Computed values

Compound & Symmetry & Case & Functional & Remark & Result & experiment \\
\hline
A15 Nb3Al & Pm-3n & Ge substituting for Al, 1 in 8 & r2SCAN meta-GGA & - & lattice constant a 5.176 Å; average bond length at the dopant site (12 nearest neighbors) 2.872 Å; relative variation of the volume per atom -0.216 % & - \\
NbSSe & - & free-standing 2D crystal & r2SCAN meta-GGA & - & DOS near EF (about ±0.4 eV) 0.695 states/eV per atom & - \\
Ga₂AlP₂As & P3m1, No. 156 & (11-20) surface, film thickness 5.9 Å & DFT (PBEsol) & - & CBM depth below vacuum 5.09 eV & - \\
Pt₃PdSi₄ & Pm, No. 6 & - & DFT (PBEsol) & - & DOS near EF (about ±0.4 eV) 0.257 states/eV per atom & - \\
wurtzite InP & - & (10-10) surface, film thickness 10.9 Å & HSE06@PBE & - & CBM depth below vacuum 4.02 eV & InP (zincblende, F-43m): electron affinity = 4.35 eV (300 K) \\
hcp Li & - & - & rSCAN & - & cell volume per atom 21.2 Å^3/atom & volume = 21.34 Å³/atom (78 K, diffraction) \\
matlockite (PbFCl) & P4/nmm & (100) surface, 10.2 Å film & DFT (PBEsol) & - & E_surf 0.34 J m⁻² & - \\
hexagonal CdSe & - & (10-10) surface, film thickness 7.6 Å & HSE06 hybrid DFT & - & computed smallest valence-to-conduction band gap at the same k-point 2.212 eV & bulk CdSe (wurtzite, P63mc): band gap = 1.75 eV (300 K) \\
RhCo & P-6m2, No. 187 & (11-20) surface, film thickness 8.0 Å & DFT-LDA & - & work function 4.77 eV & - \\
B2 AlPd & - & (110) surface, film thickness 6.5 Å & DFT (PBE) & - & computed E_gap 0.00 eV & - \\
Mg2SnSiN4 & I-4 & (100) surface, 7.1 Å film & DFT (PBEsol) & - & E_surf 2.98 J m⁻² & - \\
Ba₂IrO₄ & I4/mmm, No. 139 & - & r2SCAN meta-GGA & - & computed E_gap 0.00 eV & Ba2IrO4 (I4/mmm): band gap = 0.11 eV (film, 295 K, optical absorption edge) \\
wurtzite CdS & - & (10-10) surface, film thickness 14.6 Å & HSE06@PBE & - & computed E_gap 2.20 eV & bulk CdS (wurtzite, P63mc): band gap = 2.5 eV \\
spinel CoGa₂O₄ & - & neutral vacancy on the gallium sublattice, 28-atom supercell & DFT (PBEsol) & doubtful & total spin moment ms of the cell 0.012 μ_B; largest atomic spin magnetic moment 2.760 μ_B & - \\
kotulskite (PdTe) & - & (11-20) surface, film thickness 8.4 Å & DFT (PBE) & - & work function 4.75 eV & - \\
ordered W₀.₇₅Mo₀.₂₅ & Cmmm, No. 65 & - & DFT (PBE) & doubtful & mean Fermi speed 7.482 10⁵ m/s & - \\
ZrPtSe4 & - & sheet & DFT (PBE) & - & ionization energy 4.84 eV & - \\
AlBN2 & Cm & (010) surface, 4.1 Å film & DFT (PBEsol) & - & ionization energy 4.88 eV & - \\
MnFeGe₄ & I422, No. 97 & (100) surface, film thickness 11.7 Å & DFT (PBEsol) & - & nearest-neighbor distance averaged over all atoms 2.416 Å; extent of the slab's atomic coordinates along the surface normal 10.74 Å; shortest interatomic distance d_min 2.341 Å & - \\
ordered Hf₀.₇₅Zr₀.₂₅N & R-3m, No. 166 & (11-20) surface, film thickness 4.8 Å & DFT (PBEsol) & - & DOS near EF (about ±0.2 eV) 0.639 states/eV per atom & - \\
NaN3 & C2/m & (100) surface, 14.8 Å film & DFT (PBEsol) & - & ionization energy 5.56 eV & - \\
ordered Li₉Si₂.₅Ge₁.₅ & P3m1, No. 156 & - & r2SCAN meta-GGA & doubtful: it includes the strain energy of another functional's geometry & heat of formation -0.30 eV/atom & - \\
Sc₂In₂Al₃N₇ & R3m, No. 160 & - & r2SCAN meta-GGA & - & lattice constant a 3.084 Å; lattice constant c 53.17 Å & - \\
Pd2Zn & Pnma & (010) surface, 6.3 Å film & revPBE & doubtful: it includes the strain energy of another functional's geometry & E_surf 1.16 J m⁻² & - \\
fluorite-type NiSi₂ & - & (110) surface, film thickness 9.5 Å & DFT (PBE) & - & work function 4.67 eV & NiSi2 (Fm-3m): work function = 5.03 eV \\
ordered Hf₀.₅Zr₀.₅N & Pmma, No. 51 & - & r2SCAN meta-GGA & - & heat of formation -1.95 eV/atom & - \\
BaCaZrTiO₆ & F-43m, No. 216 & - & HSE06 hybrid DFT & doubtful: it includes the strain energy of another functional's geometry & energy relative to the composition-weighted average of Ba₂ZrTiO₆ and Ca₂ZrTiO₆ in their Fm-3m forms 11.25 meV/atom & - \\
NbCrN & P4/nmm & (100) surface, 6.0 Å film & r2SCAN meta-GGA & - & DOS near EF (about ±0.2 eV) 0.744 states/eV per atom & - \\
PbSnSe₃ & P3m1, No. 156 & free-standing 2D crystal, 3-layer stack & r²SCAN+rVV10 & - & DOS near EF (about ±0.2 eV) 0.248 states/eV per atom & - \\
B₂Al₂P₃Sb & Amm2, No. 38 & - & DFT (PBEsol) & - & computed E_gap 0.00 eV & - \\
ScAuGe & P6₃mc, No. 186 & neutral vacancy on the scandium sublattice, 36-atom cell, μi = μi(pure element) & DFT-LDA & doubtful: it includes the strain energy of another functional's geometry & defect formation enthalpy ΔHf 2.91 eV & - \\
SnSi₅C₆ & P3m1, No. 156 & neutral vacancy on the silicon sublattice (site 1 of 5), 36-atom cell, μi = μi(pure element) & MACE-MPA-0 (machine-learned potential) & - & defect formation enthalpy ΔHf 5.61 eV & - \\